First-principles data

Crystal  Space group  Case  Functional  Remark  Volume [Å³ per atom]  expt.
Pd6AuCu2Sn3  Pmmm  -0.75% biaxial strain in the (010) plane  HSE06 hybrid DFT  -  15.8  -
ScTaRu  Pmmm  -  PET-OMat-S (machine-learned potential)  -  17.4  -
BaZrPd2Sb2  P-3m1  +1.5% biaxial strain in the (0001) plane  MS-PBEl  -  25.2  -
cubic double perovskite Sr<sub>2</sub>AlNbO<sub>6</sub>  -  +0.75% biaxial strain in the (111) plane  r2SCAN meta-GGA  -  11.9  -
Li2ZnGeS2Se2  Fmm2  -  SevenNet-l3i5 (machine-learned potential)  -  22.0  -
Hf4CN  Cmmm  -  TM  -  15.6  -
monoclinic Ni4PdAgIn6  #10  -  BEEF-vdW  -  19.7  -
CsRb<sub>3</sub>Mn<sub>2</sub>Sb<sub>4</sub>  Amm2, no. 38  -  MACE-MPA-0 (machine-learned potential)  -  37.9  -
GaAl<sub>2</sub>B<sub>2</sub>As<sub>5</sub>  R3m, no. 160  -  PET-OMat-S (machine-learned potential)  -  19.7  -
PtTi4Al5  P4/m  +2.4% uniaxial strain along [001]  EAM (force field)  doubtful: it relaxed to a cell whose proportions differ from the given one's by over 8%  17.3  -
In3Al2P3Sb2  Imm2  -  GGA-PBEsol  -  26.6  -
Na3Ag3As2  R-3m  +2.4% uniaxial strain along [1-100]  GGA-PBEsol  -  22.8  -
Y<sub>3</sub>ScS<sub>4</sub>  Pm-3m, no. 221  -  optPBE-vdW  -  20.6  -
TiSOCl<sub>6</sub>  P-1, no. 2  -  rev-vdW-DF2  -  24.2  -
Ni<sub>5</sub>CuGa<sub>4</sub>  P4/mmm, no. 123  -0.8% biaxial strain in the (001) plane  GGA-PBEsol  -  11.6  -
La2Y2PtCu3  Pmm2  Pmm2 order with 50% unlike pairs  r2SCAN meta-GGA  -  23.5  -
C<sub>4</sub>HN<sub>5</sub>  P2<sub>1</sub>/c, no. 14  +1.6% biaxial strain in the (010) plane  rVV10  -  12.4  unstrained C4HN5 (P21/c): volume = 12.52 Å³/atom (110 K, diffraction)
TiSe<sub>2</sub>  R-3m, no. 166  at 4 GPa  r²SCAN+D3(BJ)  -  21.7  TiSe2 (P-3m1) at ambient pressure: volume = 21.80 Å³/atom (diffraction)
TiNi<sub>2</sub>Pt  P4/mmm, no. 123  -  N12  -  12.5  -
TiS  P-6m2, no. 187  +0.8% biaxial strain in the (11-20) plane  PET-OMAD-S (machine-learned potential)  -  14.5  unstrained TiS (R-3m): volume = 14.86 Å³/atom (diffraction)
Mo6Ni7  R-3m  +2% uniaxial strain along [1-100]  GGA-PBEsol  -  12.5  -
Hf<sub>2</sub>TaVCr<sub>8</sub>  P-4m2, no. 115  -  GGA-PBEsol  -  13.6  -
A15 Ta<sub>3</sub>Sn  -  +1% uniaxial strain along [111]  GGA-PBEsol  -  18.2  unstrained Ta3Sn (Pm-3n): volume = 18.36 Å³/atom (diffraction)
Li<sub>2</sub>MgNi<sub>3</sub>H<sub>9</sub>  P-3m1, no. 164  -  PET-OMat-S (machine-learned potential)  -  7.0  -
In<sub>4</sub>GaP<sub>3</sub>As<sub>2</sub>  Imm2, no. 44  -  GGA-PBEsol  -  25.3  -
YNiSb  F-43m, no. 216  -  r2SCAN meta-GGA  -  21.2  volume = 20.96 Å³/atom (diffraction)
YTaN<sub>2</sub>O  Fmmm, no. 69  -  HSE06 hybrid DFT  -  12.2  -
Lu<sub>4</sub>ScAl<sub>5</sub>  P4/mmm, no. 123  -  PET-OMat-S (machine-learned potential)  -  21.3  -
GaAl5As6  Pmm2  -  GFN1-xTB (tight binding)  -  22.0  -
Ti<sub>2</sub>NiAs  P2<sub>1</sub>/m, no. 11  -  MACE-MPA-0 (machine-learned potential)  -  14.8  -
TaRh<sub>3</sub>  P6<sub>3</sub>/mmc, no. 194  -  SG4  -  14.2  TaRh3 (Pm-3m): volume = 14.38 Å³/atom (diffraction)
K<sub>2</sub>Au<sub>2</sub>HfTe<sub>4</sub>  C222, no. 21  -  HSE06 hybrid DFT  -  32.7  -